At the r2SCAN+U level, orthorhombic Mn$_6$Lu$_2$O$_9$ (#63) shows a formation enthalpy of -2.49 eV/atom.
According to GGA-PBE, tetragonal Pt$_5$RhY$_2$ (#98) has a formation enthalpy of -0.90 eV/atom.
At the r²SCAN level, RbGeH3 (P21/m) shows a mass per unit volume of 2.83 g/cm^3, a formation energy with respect to competing phases of -36 meV/atom and an atomisation energy per atom of 2.52 eV/atom.
In experiments on TiRu (Pm-3m), the formation enthalpy is -154 kJ/mol (by calorimetry). According to the RPA on formation and cohesion (on PBE's orbitals), B2 TiRu (Pm-3m) has a compound formation energy from RPA total energies of -0.78 eV/atom and a RPA cohesive energy of 6.25 eV/atom.
At the r²SCAN level, orthorhombic RhNa$_2$As (#63) shows a maximum local magnetic moment of 0.97 Bohr magnetons, a saturation magnetic polarisation J$_s$ of 0.20 T, an absolute spin polarisation at the Fermi level of 31 % and a ferromagnetic stabilization energy relative to the lowest competing magnetic order of 0.0 meV per magnetic atom.
According to r²SCAN, tetragonal MoTiC$_2$ (#141) has a calculated band gap of 0.00 eV.
When TlSbS2 (P-1) is measured, the band gap is 1.42 eV (thermal gap, conductivity vs temperature). At the HSE level, weissbergite (TlSbS$_2$) (#2) shows a calculated band gap of 1.88 eV.
At the GGA-PBE level, orthorhombic OsTa (#62) shows a total magnetic moment per atom of 0.00 Bohr magnetons per atom.
According to r²SCAN, tetragonal Mn$_2$BaSi$_2$ (#139) has a total magnetic moment per atom of 0.00 Bohr magnetons per atom.
According to r2SCAN+rVV10, CrNb2S4 (Cc) has a formation enthalpy of -1.23 eV/atom.
At the r2SCAN+rVV10 level, monoclinic CrInBr$_3$ (#14) shows a total magnetic moment per atom of 0.00 Bohr magnetons per atom.
According to r²SCAN, tetragonal AlPt$_4$Lu (#139) has a bulk modulus of 201 GPa.
According to HSE, triclinic Al$_2$BaSiS$_6$ (#1) has a calculated band gap of 3.74 eV.
According to r²SCAN, LaCoO3 (P-1) has an electron effective mass in the lightest direction of 2.23 m_e, a m*$_e$ along the heaviest axis of 9.38 m_e, an electron DOS mass of 4.87 m_e, an energy separation to the next conduction band at the CBM of 0.15 eV, a smallest splitting between the lowest and next conduction bands near the conduction band minimum of 0.01 eV and an abs(E$_c$↑ − E$_c$↓) of 1.04 eV.
At the r2SCAN+U level, cubic PdNiAc$_2$O$_6$ (#225) shows a maximum local magnetic moment of 1.57 Bohr magnetons, a saturation magnetic polarisation J$_s$ of 0.00 T and a ferromagnetic stabilization energy relative to the lowest competing magnetic order of -82 meV per magnetic atom.
According to r²SCAN, rhombohedral VMgO$_2$ (#166) has a bulk modulus of 178 GPa.